DFT (PBEsol) gives Cu substituting for Pt in FePtNi (space group P3m1) (25% Cu) a length of lattice vector a of 2.603 angstrom, a unit-cell edge length c of 6.238 angstrom, a ⟨dNN⟩ (dopant site, 12-fold coordination) of 2.610 angstrom and a lattice volume change on a per-atom basis of -3.143 %. r²SCAN+rVV10 predicts that a Pb substitutional on Ga (Pb(Ga)) in a sheet of AlGaTe2 (20% Pb) (remark: doubtful) has a CBM depth below vacuum of 4.2 eV. DFT (PBEsol) gives TaW2Mo (space group #15) a shortest interatomic distance of 2.744 angstrom. MACE-MPA-0 (machine-learned potential) gives a Li substitutional on Cu (Li(Cu)) in SnCuO2 (space group #99) (1 in 8) (remark: doubtful: it includes the strain energy of another functional's geometry) a substitution energy E_sub of -2.5 eV. MACE-MPA-0 (machine-learned potential) predicts that the (0 1 0) surface plane of orthorhombic magnesium germanium nitride (13.3 Å film) has a surface energy per unit area of 1.8 J/m^2. DFT (PBEsol) predicts that InGaNAs (space group #156) has a volume per atom of 19 Å3/atom. DFT (PBE) gives a neutral Ti monovacancy (V(Ti)) in TiCoSi (space group #157) (27-atom cell) an average displacement of first-nearest-neighbor atoms away from the defect site of -0.035 angstrom and a maximum host-atom displacement of 0.392 angstrom. hybrid DFT (HSE06) predicts that the (1 0 0) surface plane of hafnium titanate (space group #119) (5.9 Å film) has a calculated lowest direct band-gap energy E_dir of 4.367 eV. In experiments on C (graphene, P63/mmc), the work function is 4.34 eV (monolayer, film). hybrid DFT (HSE06) gives a sheet of graphite (C) (space group P63/mmc) (2 layers) (remark: doubtful) an electron work function of 4.3 eV. DFT-LDA gives the (001) surface of ScZn2 (space group I41/amd) (17.7 Å film) (remark: doubtful: it includes the strain energy of another functional's geometry) a surface energy per unit area of 1.2 J/m^2. When SnO (P4/nmm) is measured, the ionisation energy is 4.65 eV (film, p-type, measured in air, photoelectron spectroscopy in air). DFT-LDA predicts that a 2D sheet of alpha-tin monoxide (1 layer) has an ionization potential of 5.8 eV. DFT (PBEsol) predicts that the (0 0 1) surface plane of cubic tin dioxide (space group #205) (10.3 Å film) has a surface energy per unit area of 1.6 J/m^2. DFT (r2SCAN) gives SnPbGe2 (space group #6) a density of states within about 0.4 eV of the Fermi energy of 0.173 states/eV per atom and a highest Γ-point phonon frequency of the simulation cell of 245.5 cm⁻¹. DFT-LDA predicts that MnFeSb (space group P-62m) has a magnetic moment of 1.6 μB per atom. RPBE predicts that WVO4 (space group #65) has a calculated bandgap energy of 0.0 eV. PET-OMat-S+D3(BJ) (machine-learned potential) predicts that P substituting for Se (site 3 of 3) in WMoSSe3 (space group P3m1) (under -2% of biaxial strain in the (0001) plane, 1 in 12) has a substitution energy E_sub of 0.8 eV. DFT (PBEsol) gives a (11-20) film of SrLa (about 8 Å thick) a length of lattice vector a of 6.443 angstrom, a unit-cell parameter b of 6.671 angstrom, an avg. NN distance rNN of 3.552 angstrom and a distance between the outermost atomic planes of 6.374 angstrom. DFT (PBEsol) gives zircon-type yttrium arsenate a mean clamped-ion dielectric constant of 3.648, a n∞ (orientational average) of 1.910 and a birefringence Δn (ne − no) of 0.137. DFT (r2SCAN) gives the (1 1 1) surface plane of gamma′-trinickel aluminide (6.1 Å film) (remark: doubtful: it includes the strain energy of another functional's geometry) a surface energy per unit area of 2.1 J/m^2. Experimentally, Bi (R-3m) has a volume of 35.07 Å³/atom (78 K, diffraction). DFT (PBEsol) predicts that simple cubic Bi (space group Pm-3m) has a volume per atom of 33 Å3/atom. DFT (PBEsol) gives a neutral Sn-on-S antisite (next to 2 Sn and 1 Zr) in ZrSnS4 (space group Imma) (24-atom cell, from the pure elements) a ΔEf of 0.0 eV. DFT (PBE) predicts that the (0 0 1) surface plane of HfTi4N5 (space group #87) (4.3 Å film) has an avg. NN distance rNN of 2.097 angstrom, a film thickness (nucleus to nucleus) of 2.291 angstrom and a shortest interatomic distance of 2.091 angstrom. optB88-vdW predicts that WMo3Se4S2Te2 (space group #6) has an effective mass of electrons of 0.76 m0. DFT (PBE) gives the (11-20) surface plane of ZrSiC2 (space group #156) (8.3 Å film) an electron work function of 3.9 eV. DFT (r2SCAN) predicts that the (1 0 0) surface plane of tetragonal strontium magnesium tungstate (8.4 Å film) has a CBM depth below vacuum of 3.4 eV. Measurements on CdS (F-43m) find a volume of 24.81 Å³/atom (diffraction). MACE-MPA-0 (machine-learned potential) predicts that zinc-blende cadmium sulfide (space group #216) has a volume per atom of 26 Å3/atom. PET-OMat-S (machine-learned potential) predicts that a neutral Sn antisite on the Se site (Sn(Se)) in SnSSe (space group #74) (24-atom cell, from the pure elements) has a ΔEf of 1.0 eV. DFT-LDA gives Ga3Al2P3As2 (space group #160) a length of lattice vector a of 3.882 angstrom, a unit-cell edge length c of 47.59 angstrom, a theoretical density of 4.057 g/cm^3, an avg. NN distance rNN of 2.362 angstrom and a shortest interatomic distance of 2.332 angstrom. SevenNet-0 (machine-learned potential) gives the (1 0 0) surface plane of Ti3TaNi2Al6 (space group #10) (20.2 Å film) a surface energy per unit area of 1.4 J/m^2. PET-OMat-S+D3(BJ) (machine-learned potential) gives Sb substituting for Si in Si2N2O (space group Cmc21) (1 in 12) a substitution energy E_sub of 6.1 eV. mBJ gives a neutral Ge antisite on the Sn site (Ge(Sn)) in Sn3Ge3N8 (space group #166) (28-atom cell) a calculated maximum gap around the Fermi energy of 1.595 eV and a calculated ε(lowest unoccupied) − ε(highest occupied) of 1.595 eV. DFT (PBEsol) gives the (0 1 0) surface plane of NbVO5 (space group #8) (5.6 Å film) a surface energy per unit area of 0.6 J/m^2.